Calculated properties

Q: What does r2SCAN give for WNi₂ in P6/mmm, hexagonal?
A: The calculated band gap Eg is 0.00 eV.

Task: estimate the r2SCAN result for Bi₅SbWO₁₂ in P1, triclinic ((010) in-plane biaxial strain of +1.5%).
Answer: mean atomic volume 15.8 Å³/atom

Q: What does PET-OMAD-S (machine-learned potential) give for Ca₄BaTe₅ in I4/mmm, tetragonal (remark: without LO-TO splitting)?
A: The highest-frequency Γ mode without LO–TO splitting is 195 1/cm.

Q: What does rVV10 give for GaAlNP in R3m, rhombohedral?
A: The near-Fermi-level density of states (DOS, window half-width ≈ 0.2 eV) is 0.073 states/eV per atom.

Task: estimate the r2SCAN result for HP3-silicon disulfide.
Answer: average lattice thermal conductivity at 300 K 14.70 W/(m K), in-plane (⊥ c) lattice thermal conductivity at 300 K 13.16 W/(m K), κL along the c axis at 300 K 17.78 W/(m K) and directionally averaged lattice thermal conductivity at 300 K without isotope scattering 14.97 W/(m K)

Q: What does HSE06 give for ZrW2S5Se in Cm (at 1.5 GPa)?
A: The calculated band gap Eg is 0.00 eV.

Task: estimate the r²SCAN+D3(BJ) result for SnPtS₂TeSe in C2/m, monoclinic.
Answer: cell parameter a 11.86 Å, lattice parameter b 7.553 Å, lattice constant c 8.524 Å, theoretical density 6.704 g cm⁻³, mean NN distance 2.500 Å and β (conventional cell) 130.7 °

Task: estimate the r²SCAN+D3(BJ) result for LaHgHfBi₃ in P2₁/m, monoclinic.
Answer: ΔHf -0.49 eV/atom

Task: estimate the PET-OMAD-S (machine-learned potential) result for La₂Ge₂S in R3̄m, rhombohedral.
Answer: minimum optical phonon frequency ω_min at the Γ point (imaginary modes negative) 86.02 1/cm

Task: estimate the r²SCAN+D4 result for RbLaO2 in P63/mmc.
Answer: static dielectric constant κ 17.4

Task: estimate the HISS+SOC result for CdPb3TeSSe2 in Amm2 (remark: doubtful: the gap is so narrow that the bands may be crossed or inverted).
Answer: calculated Eg^dir 0.496 eV

Task: estimate the DD-RSH-CAM result for SrAsH in P2₁/m, monoclinic (+1.6% biaxial (010) strain at constant perpendicular cell length).
Answer: calculated Eg^dir 1.709 eV

Task: estimate the DD-r²SCANH result for Ba₂Se₂S in Cmc2₁, orthorhombic.
Answer: calculated band gap Eg 3.01 eV

Q: What does r²SCAN+rVV10 give for Ge₃ScGaTe₆ in R3m, rhombohedral?
A: The near-Fermi-level density of states (DOS, window half-width ≈ 0.4 eV) is 0.313 states/eV per atom.

When Mo (Im-3m) is measured, the product of resistivity and mean free path is 6.2 10⁻¹⁶ Ω m² (film, 295 K, by Fuchs' model, Fuchs-Sondheimer fit of resistivity against thickness). When unstrained Mo (Im-3m) is measured, the plasma energy is 7.46 eV (by Drude fit to optical constants).
Q: What does revTPSS give for bcc molybdenum (uniaxial strain ε = -1% along [110])?
A: The near-Fermi-level density of states (DOS, window half-width ≈ 0.2 eV) is 0.607 states/eV per atom, the average electron speed at the Fermi level is 8.018 10⁵ m/s, the direction-averaged Drude plasma frequency is 8.655 eV and the orientation-averaged ρλ product is 6.053 10⁻¹⁶ Ω m².

In experiments on CS14 (R-3m) at ambient pressure, the volume is 25.30 Å³/atom (diffraction).
Q: What does BEEF-vdW give for CS14 in R-3m (at 3 GPa)?
A: The mean atomic volume is 23.6 Å³/atom.

Q: What does WC give for Ge5C in P21?
A: The near-Fermi-level density of states (DOS, window half-width ≈ 0.4 eV) is 0.298 states/eV per atom.

Task: estimate the PBEsol result for zinc aluminate spinel in Fd3̄m, cubic (under uniaxial strain of -2.25% in the [110] direction, other dimensions fixed).
Answer: calculated band gap Eg 4.04 eV

Q: What does r2SCAN give for PtIn₂ in Fm3̄m, cubic (+2.4% biaxial (111) strain at constant perpendicular cell length)?
A: The mean NN distance is 2.797 Å, the shortest Pt–neighbor distance in the first coordination shell is 2.797 Å and the maximum distance from Pt to its first-shell neighbors is 2.826 Å.

Task: estimate the PBEsol result for Sc₃Li₂Zn in P4/mmm, tetragonal (remark: without LO-TO splitting).
Answer: highest-frequency Γ mode without LO–TO splitting 363 1/cm

Task: estimate the MACE-MPA-0 (machine-learned potential) result for Mg4P6N12S in I-43m.
Answer: minimum optical phonon frequency ω_min at the Γ point (imaginary modes negative) 165.2 1/cm

Task: estimate the r2SCAN result for Rb₂HfCl₄Br₂ in I4/m, tetragonal (remark: without LO-TO splitting).
Answer: highest-frequency Γ mode without LO–TO splitting 313 1/cm

Task: estimate the rVV10 result for ZrSn₂S₄Se₂ in Cm, monoclinic.
Answer: mean atomic volume 24.9 Å³/atom

Task: estimate the HSE06 result for V₂Co in I4/mcm, tetragonal.
Answer: C33 417.9 GPa, C44 75.51 GPa, Poisson's ratio (Voigt–Reuss–Hill average) 0.398, longitudinal acoustic velocity (polycrystalline average) 6.460 km s⁻¹, shear sound speed (polycrystalline) 2.662 km s⁻¹ and ΘD (elastic) 389.9 K

Task: estimate the PBEsol result for Hg7S4Te3 in R3m.
Answer: C44 12.10 GPa, Poisson's ratio (Voigt–Reuss–Hill average) 0.363, longitudinal acoustic velocity (polycrystalline average) 2.969 km s⁻¹, shear sound speed (polycrystalline) 1.376 km s⁻¹ and ΘD (elastic) 150.1 K

Task: estimate the PET-MAD-S 1.6+D3(BJ) (machine-learned potential) result for MgPb₂I₆ in C2/m, monoclinic (uniaxial strain ε = -3% along [010]).
Answer: minimum optical phonon frequency ω_min at the Γ point (imaginary modes negative) 17.50 1/cm

Q: What does PBEsol give for CuSnSb₂ in Cmmm, orthorhombic?
A: The ΔHf is 0.09 eV/atom.

Task: estimate the PBEsol result for Ba₂SrInO in P4/mmm, tetragonal.
Answer: C33 65.07 GPa, C44 26.68 GPa, direction-averaged Drude plasma frequency 2.938 eV, ωp (basal plane) 2.795 eV, c-axis Drude plasma frequency 3.205 eV and orientation-averaged ρλ product 21.47 10⁻¹⁶ Ω m²

Q: What does PBEsol give for AlInO2 in I4mm (+2% uniaxial strain along [110])?
A: The strain-induced change in total energy is 4.908 meV per atom and the σ_uniaxial (tensile > 0) is 5.102 GPa.

Task: estimate the r2SCAN result for WCu₂Ni in P4/mmm, tetragonal.
Answer: theoretical density 12.24 g cm⁻³, mean NN distance 2.460 Å, cell parameter a 3.479 Å, lattice constant c 4.143 Å and average of the 12 shortest interatomic distances from the Cu site 2.623 Å

Task: estimate the AM05 result for HfCo₂Ga in Fm3̄m, cubic (uniaxial strain ε = -2% along [111]).
Answer: mean atomic volume 12.9 Å³/atom

Task: estimate the HSE06 result for Ba₂SrPd₆Sn₃ in C2/m, monoclinic.
Answer: near-Fermi-level density of states (DOS, window half-width ≈ 0.4 eV) 0.470 states/eV per atom and excess enthalpy over a mechanical mixture of R3̄m BaPd₂Sn and R3̄m SrPd₂Sn 3.029 meV per atom